Computed values

DFT-PBEsol gives HfZr4N5 (Immm) a volume of 11.7 Å^3/atom.
MACE-MPA-0 (machine-learned potential) predicts that As1 P1 Ta2 (Imm2, no. 44) has a volume of 16.5 Å^3/atom.
MACE-MPA-0+D3(BJ) (machine-learned potential) predicts that Al1 Cu2 In1 O4 (C2/m, no. 12) has a volume of 12.0 Å^3/atom.
PET-OMAD-S (machine-learned potential) gives Ca1 Hg1 Sb1 (P-62m, no. 189) a volume of 26.8 Å^3/atom.
rev-vdW-DF2 predicts that Mo1 S2 Se2 W1 (Pm, no. 6) has a volume of 19.2 Å^3/atom.
optB88-vdW gives cubic aluminium antimonide a volume of 30.3 Å^3/atom. In experiments on it, the volume is 28.86 Å³/atom (diffraction).
DFT (LDA) gives wolframite-type scandium orthotantalate a volume of 11.3 Å^3/atom.
DFT (LDA) gives Al2 As7 B2 In4 Sb1 (Amm2, no. 38) a volume of 22.6 Å^3/atom.
PBE+D3(BJ) gives Cd2Bi2O4BrCl (Pm) a volume of 19.7 Å^3/atom.
PBE+D3(BJ) gives 2H-tantalum disulphide a volume of 18.9 Å^3/atom. Measurements on TaS2 (P63/mmc) find a volume of 19.18 Å³/atom (diffraction).
r2SCAN+D3(BJ) predicts that S3 Se1 Sn2 (P2_1/m, no. 11) has a volume of 23.9 Å^3/atom.
DFT-PBEsol predicts that Cu1 F4 In1 (C2/m, no. 12) has a volume of 14.0 Å^3/atom.
DFT (LDA) predicts that Co4 Ge2 Hf1 Si2 Zr1 (Amm2, no. 38) has a volume of 13.3 Å^3/atom.
DFT (LDA) predicts that LaLuN2 (P4/mmm) has a volume of 15.4 Å^3/atom.
DFT-PBE gives LiAg3Be4P4 (I4mm) a volume of 14.3 Å^3/atom.
DFT-r2SCAN gives Au4 In4 Sb3 Sn1 (Amm2, no. 38) a volume of 25.0 Å^3/atom.